* TlCdBr3 [Pnma, No. 62], (010)-oriented surface, film 4.1 angstroms in thickness: r²SCAN calculated band gap 4.2 eV
* Pb7SeTe6 [I4/mmm, No. 139], neutral Pb vacancy defect (site 3 of 4), supercell size: 28 atoms: SOGGA11-X calculated widest gap near the Fermi level 2.248 eV, calculated gap between filled and empty levels 2.248 eV
* Ga2Se5 [C2/m, No. 12]: PET-MAD-S 1.6+D3(BJ) (machine-learned potential) lowest optical phonon at the zone centre (negative if imaginary) -67.83 cm⁻¹
* tantalum dioxyfluoride [Imma, No. 74], neutral F vacancy defect, supercell size: 32 atoms: HSE (remark: doubtful) net spin moment of the cell 0.000 μB, largest spin moment on one atom 0.000 μB
* B4N3P [Amm2], neutral B vacancy (next to 2 N), 64-atom cell: rMS-RPBEl calculated widest gap near the Fermi level 1.183 eV, calculated gap between filled and empty levels 0.000 eV
* ScPtNiGa [P-6m2, No. 187], (11-20)-oriented surface, film 4.1 angstroms in thickness: BEEF-vdW density of states within about 0.2 eV of the Fermi level 0.627 states/eV per atom
* Nb6IrSn [Pm-3, No. 200], substitutional Zn impurity at the Sn site, substituted fraction x = 1/4: GGA-PBEsol substitution energy 0.3 eV
* AuNi5Se8 [F-43m], neutral Se vacancy (next to 1 Au and 3 Ni), 28-atom cell: GGA-PBEsol density of states within about 0.4 eV of the Fermi level 0.602 states/eV per atom
* PtZn3 [I4/mmm, No. 139], (100)-oriented surface, film 7.5 angstroms in thickness: r2SCAN+SOC (remark: doubtful) work function 4.5 eV
* Y4In3GaAl8 [I4/mmm, No. 139]: HSEsol density of states within about 0.4 eV of the Fermi level 0.295 states/eV per atom, energy of mixing from YGaAl2 and YInAl2 in the P4/mmm structure 3.700 meV/atom
* ScHf2Fe9 [R-3m, No. 166], neutral Hf vacancy defect, 36-atom cell, chemical potentials of the pure elements: TM (remark: doubtful: it includes the strain energy of another functional's geometry) defect formation energy 2.4 eV
* RbKCd2As2 [P-3m1, No. 164], (11-20)-oriented surface, film 4.5 angstroms in thickness: HSE surface energy 0.3 J/m²
* Mo8P5 [Pm, No. 6], neutral Mo vacancy defect (site 3 of 8), supercell size: 26 atoms: HSEsol density of states within about 0.4 eV of the Fermi level 0.465 states/eV per atom
* Co2TeO3Cl2 [P21/m, No. 11], nanosheet, 2-layer slab: r²SCAN net moment 0.8 μB per atom
* Ta2Ge [I4/mcm], (101) surface, 10.0 Å film: HISS density of states within about 0.2 eV of the Fermi level 0.504 states/eV per atom
* PtNb2S6, neutral Nb vacancy defect in a sheet, supercell size: 27 atoms: HSE03 work function 5.2 eV
* Pd5Al6 [C2/m, No. 12], neutral Pd on the Al site (13-fold site), supercell size: 33 atoms: r²SCAN mean outward shift of the defect site's first shell of neighbours 0.014 Å, largest shift of a host atom 0.198 Å
* Mg2YAu2 [I4/mmm, No. 139], substitutional Ga impurity at the Au site, substituted fraction x = 1/10: MS0 density of states within about 0.4 eV of the Fermi level 0.485 states/eV per atom
* Zr2PtGe [P21/m]: MS0 density of states within about 0.2 eV of the Fermi level 0.692 states/eV per atom
* AgAlO2 [P63/mmc], P substituting for O, 1 in 16: HSE calculated widest gap near the Fermi level 0.803 eV, calculated gap between filled and empty levels 0.000 eV [experimental value: AgAlO2 (Pna21): optical gap 2.8 eV (give or take 0.1, at an unstated temperature, by diffuse reflectance, on a powder)]
* C1b NiMnSb, (110)-oriented surface, film 8.2 angstroms in thickness: GGA-PBEsol density of states within about 0.2 eV of the Fermi level 0.371 states/eV per atom, spin polarisation near the Fermi level 59.70 %, largest spin moment on one atom 3.781 μB
* Pd3Ge [Pnma, No. 62], (010)-oriented surface, film 7.8 angstroms in thickness: r2SCAN+SOC (remark: doubtful: it includes the strain energy of another functional's geometry) surface energy 1.6 J/m²
* CaIrInGa2Al [Pmma, No. 51]: OFR2 density of states within about 0.4 eV of the Fermi level 0.271 states/eV per atom
* Li4Ca3Si2N6 [C2/m, No. 12]: r²SCAN lattice constant a 5.776 Å, lattice constant b 9.677 Å, lattice constant c 5.959 Å [experimental value: a = 5.787 Å (single crystal, 295 K, single-crystal X-ray diffraction, on the paper's own axes)]
* Ag2CdSnTeS2Se [Cm, No. 8]: DFT-LDA reflectance at 589 nm 26.88 %, refractive index at 589 nm 2.875, extinction coefficient at 589 nm 0.844, refractive index at 193 nm 1.884, extinction coefficient at 193 nm 2.066
* SrRu2SiP [I4mm, No. 107], neutral P on the Ru site, 25-atom cell, chemical potentials of the pure elements: HSE (remark: doubtful: it includes the strain energy of another functional's geometry) defect formation energy 2.8 eV
* Fr2WOCl5 [I4mm, No. 107]: GGA-PBEsol density of states within about 0.2 eV of the Fermi level 0.483 states/eV per atom, shear modulus (Hill average) 5.68 GPa, Young's modulus (Hill average) 14.59 GPa, elastic constant C11 17.39 GPa, elastic constant C12 6.39 GPa, elastic constant C13 8.67 GPa
* YSc6InN8 [C2/m, No. 12], neutral N vacancy defect (next to 5 Sc and 1 Y), supercell size: 32 atoms: r²SCAN calculated widest gap near the Fermi level 0.693 eV, calculated gap between filled and empty levels 0.000 eV
* lead metastannate [C2/c, No. 15], neutral Pb on the Sn site (site 1 of 2), 40-atom cell, chemical potentials of the pure elements: MACE-MPA-0 (machine-learned potential) defect formation energy 2.5 eV
* Ba4Sr4Ca5 [I4/m, No. 87], (100)-oriented surface, film 7.4 angstroms in thickness: r2SCAN+D3(BJ) (remark: doubtful: it includes the strain energy of another functional's geometry) surface energy 0.4 J/m²
* Ru2Co3Ni [P3m1], (11-20) surface, 5.2 Å film: r²SCAN net moment 1.1 μB per atom
* Rh8Pt [I4/mmm, No. 139], (100)-oriented surface, film 8.1 angstroms in thickness: HSE12s (remark: doubtful: it includes the strain energy of another functional's geometry) surface energy 2.4 J/m²